{"formula": "Ca2ICl3", "sg": "Cm", "xc": "rVV10", "computed minimum direct energy gap [eV]": 3.885}
{"formula": "In2Al2As3Sb", "sg": "R3m", "case": "+3% uniaxial strain along [1-100], other dimensions held", "xc": "HISS", "computed minimum direct energy gap [eV]": 0.476, "strain energy E_s [meV per atom]": 8.719, "uniaxial stress σ (positive in tension) [GPa]": 3.466}
{"formula": "HfZrRh2As2", "sg": "P-4m2", "xc": "revPBE0", "computed minimum direct energy gap [eV]": 2.144}
{"formula": "Mo3S5Se", "sg": "R3, no. 146", "xc": "LDA", "computed minimum direct energy gap [eV]": 0.621}
{"formula": "CaCd2ZnSe4", "sg": "R3m, no. 160", "case": "external pressure of 4 GPa", "xc": "GW (G₀W₀@r²SCAN)", "computed minimum direct energy gap [eV]": 2.059}
{"formula": "InAl3P3Sb", "sg": "Pmm2, no. 25", "xc": "HSE06", "computed minimum direct energy gap [eV]": 1.567, "hole effective mass m_h* harmonically averaged over directions [m₀]": 0.283}
{"formula": "InAl3Sb4", "sg": "R3m, no. 160", "case": "lattice fixed to that of GaAl3Sb4", "xc": "LDA", "computed minimum direct energy gap [eV]": 0.961}
{"formula": "kesterite AgCuZnSnSe4", "xc": "HSE06", "computed minimum direct energy gap [eV]": 0.864, "observed": "AgCuZnSnSe4 (alloy, I-4): band gap 1.12 eV (film)"}
{"formula": "InAlP2", "sg": "I-42d, no. 122", "case": "+3% biaxial (001) strain at constant perpendicular cell length", "xc": "HISS+SOC", "computed minimum direct energy gap [eV]": 2.487, "strain energy E_s [meV per atom]": 23.03, "avg. in-plane stress (+ = tension) [GPa]": 5.130, "observed": "Al0.5In0.5P (alloy, F-43m): smallest direct gap 2.61 eV (film, 6e+17 carriers per cm³, p-type cladding layer in laser structure, photoreflectance)"}
{"formula": "B3NP2", "sg": "Imm2, no. 44", "xc": "PBEsol0", "computed minimum direct energy gap [eV]": 2.643}
{"formula": "MgSnSe3", "sg": "R-3, no. 148", "xc": "PBEsol", "computed minimum direct energy gap [eV]": 0.320}
{"formula": "Ba2SrO3", "sg": "Immm", "case": "+1.5% uniaxial strain along [010]", "xc": "r2SCAN", "computed minimum direct energy gap [eV]": 2.718}
{"formula": "yttrium orthovanadate", "sg": "Cmcm, no. 63", "xc": "HSE12", "computed minimum direct energy gap [eV]": 5.398, "observed": "YVO4 (I41/amd): band gap 3.8 eV"}
{"formula": "Be3Zn3S2Se4", "sg": "Cm, no. 8", "xc": "HSE12s", "computed minimum direct energy gap [eV]": 3.636}
{"formula": "GeSi2C3", "sg": "P3m1", "xc": "B3PW91", "computed minimum direct energy gap [eV]": 4.512}
{"formula": "defect chalcopyrite CdAl2Te4", "xc": "PBEsol", "computed minimum direct energy gap [eV]": 1.690}
{"formula": "In5GaAl2O12", "sg": "P1, no. 1", "case": "biaxially strained by +1% in the (100) plane", "xc": "r2SCAN", "computed minimum direct energy gap [eV]": 2.562}
{"formula": "RbCl2F", "sg": "P4/mmm, no. 123", "xc": "HSE06", "computed minimum direct energy gap [eV]": 4.223}
{"formula": "As2OS2", "sg": "Cmc21, no. 36", "xc": "LDA", "computed minimum direct energy gap [eV]": 1.301}
{"formula": "Mg5HgO6", "sg": "P-6m2", "xc": "HSE06", "computed minimum direct energy gap [eV]": 1.104, "median optical excitation energy [eV]": 10.01}
{"formula": "27R-silicon carbide", "case": "+1.6% biaxial (0001) strain at constant perpendicular cell length", "xc": "HSEsol", "computed minimum direct energy gap [eV]": 4.112, "observed": "unstrained SiC (cubic, F-43m): smallest direct gap 6.0 eV (300 K)"}
{"formula": "LiScS2", "sg": "I41/amd, no. 141", "xc": "HSE06", "computed minimum direct energy gap [eV]": 2.278}
{"formula": "Pb3Zn2STe4", "sg": "Cm, no. 8", "xc": "evGW0@r²SCAN", "computed minimum direct energy gap [eV]": 1.335}
{"formula": "Rb2Ca2SbBi", "sg": "P4mm, no. 99", "case": "uniaxial strain ε = +3% along [100]", "xc": "HISS+SOC", "computed minimum direct energy gap [eV]": 1.550}